According to DFT-r2SCAN, Cu2ScAlSe4 in I-42m (+0.5% biaxial strain in the (001) plane) has a calculated minimum direct band gap of 1.469 eV.

At the DFT-HSE06 level, Al4GaN5 in Immm (-1.2% biaxial strain parallel to (001)) shows a calculated minimum direct band gap of 4.795 eV.

At the DFT-HSE06 level, Mg4ZnO5 in R-3m shows a calculated minimum direct band gap of 5.291 eV.

At the B3PW91 level, Sr2CdO3 in I4/mmm (at p = 8 GPa) shows a calculated minimum direct band gap of 3.850 eV.

According to HLE17, CdZn3O4 in P-4m2 (uniaxially strained by +0.5% along [001]) has a calculated minimum direct band gap of 1.705 eV. Experimentally, CdZn3O4 (alloy, P63mc) has a band gap of 2.46 eV (film, near-band-edge luminescence).

According to DFT-HSE06, CoAlO3 in R-3 (on the lattice of TiAlO3) has a calculated minimum direct band gap of 4.128 eV.

At the DFT-PBEsol level, GaAlS2Se in Cm (+1% biaxial strain parallel to (100)) shows a calculated minimum direct band gap of 1.882 eV.

At the DFT-HSE06 level, Sr2PtH4 in I4/mmm (+1% biaxial strain parallel to (001)) shows a calculated minimum direct band gap of 1.901 eV, a ΔE vs. the undeformed cell of 0.847 meV atom⁻¹ and a mean in-plane stress σ∥ (positive = tensile) of 0.902 GPa.

According to DD-RSH-CAM, SrOF in C2/m (same cell size and shape as CaOF) has a calculated minimum direct band gap of 9.542 eV.

According to optB86b-vdW, BaSrCdAs2 in Cmc21 (-1% biaxial strain parallel to (001)) has a calculated minimum direct band gap of 0.512 eV.

According to MGGAC, CsGaSe2 in C2/c (at p = 1.5 GPa) has a calculated minimum direct band gap of 3.706 eV.

According to DFT-HSE06, SrCaO2 in I41/amd (+3% [110] uniaxial strain, lateral dimensions fixed) has a calculated minimum direct band gap of 4.948 eV.

According to DFT-HSE06, Cs2NaInI4 in P2/m (+2% biaxial strain in the (001) plane) has a calculated minimum direct band gap of 3.623 eV.

At the DFT-HSE06 level, CaLa2ZrO6 in R3 shows a calculated minimum direct band gap of 6.191 eV.

According to LAK, wurtzite gallium nitride (+3% shear, axes [0001] and [1-100]) has a calculated minimum direct band gap of 2.638 eV. Measurements on unstrained GaN (2H, P63mc) find a band gap of 3.39 eV (300 K).

According to r²SCAN+rVV10, Ga2Al3P5 in R3m (at p = 4 GPa) has a calculated minimum direct band gap of 2.524 eV.